DFT results

## PtCs₂Cl₂Br₂ (space group Pmm2), neutral bromine-site vacancy, 28-atom supercell
WC results
net spin magnetization integrated over the cell: 1 μ_B
maximum spin magnetic moment on a single atom: 0.700 μ_B

## YNiSiN (space group P4/nmm)
HSE06 results
calculated bandgap energy: 0.0 eV

## NaBaHgBi (space group F-43m), neutral Ba vacancy, 32-atom cell, from the pure elements
r2SCAN results
formation enthalpy: 3.3 eV

## Sc5Co2As (space group Fmmm), neutral Co vacancy, 32-atom cell
HSE06 results
electronic DOS in a window of about ±0.4 eV centered on the Fermi energy: 0.629 states/eV per atom

## Mn₅HfO₆ (space group P6̄)
SOGGA11 results
remark: not the ground state
cell volume per atom: 12 Å³/atom

## Na₂RbSbO₄ (space group I4̄2m), (100) surface, 5.9 Å thick film
r2SCAN results
calculated direct band gap: 3.353 eV

## Ti2W (space group P-3m1)
HSE12s results
electronic DOS in a window of about ±0.4 eV centered on the Fermi energy: 1.123 states/eV per atom

## Ru₂LaGeN (space group Cmcm), neutral lanthanum-site vacancy, 30-site supercell, all Δμ = 0 relative to the elemental phases
HSE06 results
remark: doubtful: it includes the strain energy of another functional's geometry
formation enthalpy: 5.0 eV

## CsLi2BiBr6 (space group R-3), Pd substituting for Li, 1 in 6
DD-r²SCANH results
remark: doubtful
calculated largest spacing between adjacent energy levels near the Fermi level: 4.361 eV

## La2Cr2CSi2 (space group I4/mmm), (100) surface, 7.9 Å film
PBEsol results
surface energy per unit area: 1.5 J/m^2

## Sc₈GeAs₅ (space group I4̄), phosphorus-for-arsenic substitution (site 1 of 2), 1/10 substitution
HSE06 results
substitution energy E_sub: -0.2 eV

## NiPt₄Fe₄ (space group I4/mmm)
PBEsol results
magnetic moment: 1.5 Bohr magnetons per atom

## AlGa₂B₂As₅ (space group R3m), (112̄0) surface, 5.6 Å thick film
HSE06 results
remark: doubtful: it includes the strain energy of another functional's geometry
surface energy per unit area: 0.7 J/m^2

## MgZr2As2 (space group P4/mbm), (100) surface, 14.6 Å film
HSE06 results
electronic DOS in a window of about ±0.2 eV centered on the Fermi energy: 0.654 states/eV per atom

## AsS₂, neutral sulfur-site vacancy (next to 2 As) in a sheet, 30-atom simulation cell, S-rich chemical potentials
LDA results
remark: doubtful: it includes the strain energy of another functional's geometry
formation enthalpy: 1.2 eV

## ScRhZn4 (space group F-43m), W substituting for Sc, 1 in 4
r²SCAN+D3(BJ)-ATM results
net spin magnetization integrated over the cell: 3 μ_B
maximum spin magnetic moment on a single atom: 1.668 μ_B

## Al₁₂Mo (space group Im3̄)
PBEsol results
electronic DOS in a window of about ±0.4 eV centered on the Fermi energy: 0.341 states/eV per atom

## ordered BeGeP₁.₅Sb₀.₅ (space group C2)
r2SCAN results
E_f: -0.2 eV/atom

## Pt3AgZn2 (space group P4/mmm), neutral Ag vacancy, 24-atom cell, from the pure elements
r2SCAN results
formation enthalpy: 1.4 eV

## zinc-blende ZnTe, (110) surface, 8.6 Å thick film
PBEsol results
E_vac − E_VBM: 5.2 eV
experimental value: ionisation energy = 5.76 eV ((110) face)

## PtSn₃S₃Se₅ (space group P3m1), zirconium-for-platinum substitution, 1/4 substitution
r2SCAN results
calculated largest spacing between adjacent energy levels near the Fermi level: 0.820 eV
calculated energy gap between occupied and unoccupied states: 0.820 eV

## SnFe₅ (space group P2/m)
PBEsol results
electronic DOS in a window of about ±0.4 eV centered on the Fermi energy: 0.882 states/eV per atom
spin polarisation in the vicinity of the Fermi level: 1.16 %
maximum spin magnetic moment on a single atom: 2.433 μ_B

## Ni₃Ru₅ (space group P3m1)
HSE06 results
electronic DOS in a window of about ±0.4 eV centered on the Fermi energy: 0.686 states/eV per atom

## WAl₂O₆ (space group P3̄1m), (112̄0) surface, 4.8 Å thick film
LDA results
conduction band minimum below the vacuum level: 4.8 eV